First-principles data

SevenNet-0 (machine-learned potential) predicts that intermetallic Ti2PtAl3 (space group #166) has a G_VRH of 57.10 GPa, an aggregate Young's modulus Y (VRH) of 151.2 GPa, a C11 of 216.8 GPa, a C12 of 106.1 GPa, a C13 of 99.14 GPa and a C33 of 245.4 GPa. MACE-MPA-0 (machine-learned potential) predicts that intermetallic NbRu2Ni (space group #123) (remark: without LO-TO splitting) has a maximum zone-center phonon frequency (no LO-TO splitting) of 206 cm⁻¹. Measurements on unstrained Mn3Ge (D0_22, I4/mmm) find a saturation moment per atom of 0.23 μB (298 K, composition Mn3.4Ge). AM05 gives hexagonal Mn3Ge (space group P63/mmc) (-2.25% uniaxial strain along [0001]) a total magnetic moment per atom of 2.1 μB per atom. r2SCAN gives the iron gallium silicide Fe3GaSi2 (space group #191) (+1.6% biaxial strain in the (0001) plane, other dimensions held) a total magnetic moment per atom of 0.0 μB per atom. vdW-DF-cx gives ZrTaSnS6 (space group P3m1) (on the lattice of ZrTaSnSe6) a DOS within ~0.2 eV of EF of 0.340 states/eV per atom. BLYP predicts that the scandium indium sulfide ScInS2 (space group #160) (-2.4% biaxial strain in the (0001) plane) has an E_strained − E_unstrained of 9.206 meV per atom and an average in-plane normal stress (+ tensile, − compressive) of -2.556 GPa. SevenNet-0 (machine-learned potential) predicts that Cu2Sb-type manganese aluminum germanide (space group #129) (-1% uniaxial strain along [001]) has a lowest optical-branch frequency at the BZ center (negative for an imaginary mode) of 87.45 cm⁻¹. HSEsol predicts that intermetallic LaTi2Ga2 (space group #139) has a total magnetic moment per atom of 0.5 μB per atom. In experiments on RbCaCO3F (P-62m), the volume is 15.51 Å³/atom (293 K, diffraction). vdW-DF3-opt2 predicts that RbCaCO3F (space group #187) has a volume per atom of 15 Å^3/atom. SCAN+rVV10 gives the cadmium aluminum chloride CdAlCl4 (space group #2) a calculated energy band gap of 3.4 eV. HSE06 gives intermetallic BaMgAl3 (space group #119) (+2% uniaxial strain along [100], other dimensions held) (remark: without LO-TO splitting) a maximum zone-center phonon frequency (no LO-TO splitting) of 311 cm⁻¹. r2SCAN predicts that ordered AlP0.8As0.2 (space group #44) (at 2 GPa) (remark: without LO-TO splitting) has a maximum zone-center phonon frequency (no LO-TO splitting) of 464 cm⁻¹. PBEsol predicts that Li6NCl3 (space group P-3m1) has a lowest optical-branch frequency at the BZ center (negative for an imaginary mode) of 86.27 cm⁻¹, an average high-frequency dielectric constant of 3.562, a Tr(κL)/3 at room temperature of 2.169 W/(m K), a κL perpendicular to c at room temperature of 2.427 W/(m K), a κL along the c axis at room temperature of 1.652 W/(m K) and a mean κ_lat of the monoisotopic crystal at room temperature of 2.189 W/(m K). rSCAN gives CoN (space group F-43m) (-1.5% uniaxial strain along [110]) a DOS within ~0.2 eV of EF of 0.691 states/eV per atom and an average Fermi velocity of 5.198 10⁵ m/s. PBEsol gives ordered Sn0.5Si0.5P (space group #122) a heat of formation of 0.0 eV/atom. r2SCAN predicts that ordered In0.5Ga0.5P0.5Sb0.5 (space group #25) (+1% biaxial strain in the (100) plane) has an E_strained − E_unstrained of 1.946 meV per atom and an average in-plane normal stress (+ tensile, − compressive) of 1.215 GPa. r2SCAN+D3(BJ) gives selenium monosulfide (space group #1) (-1.5% biaxial strain in the (010) plane) (remark: doubtful: it relaxed to a cell whose proportions differ from the given one's by over 8%) a calculated energy band gap of 1.7 eV. HISS predicts that intermetallic VTa2 (space group #139) has a calculated energy band gap of 0.0 eV. HSE06 gives intermetallic WCu2Ni (space group #123) a lowest optical-branch frequency at the BZ center (negative for an imaginary mode) of 73.77 cm⁻¹. HSE06 gives aluminium niobate (space group #13) (remark: doubtful: it includes the strain energy of another functional's geometry) an E − E(C2/m) of 38.50 meV per atom. PBE0 predicts that ordered Cd0.75Zn0.25S0.75Te0.25 (space group #156) (+3% biaxial strain in the (0001) plane) has a calculated direct gap Eg,dir of 1.421 eV. r2SCAN predicts that Ga2AsSb (space group P-4m2) (+2.25% biaxial strain in the (001) plane) has a volume per atom of 26 Å^3/atom. PBEsol+D3(BJ) gives the cesium potassium gold phosphide CsKAuP (space group #11) a calculated energy band gap of 0.7 eV. PET-OMat-S (machine-learned potential) gives intermetallic HfAu2Al (space group #194) (remark: without LO-TO splitting) a maximum zone-center phonon frequency (no LO-TO splitting) of 269 cm⁻¹.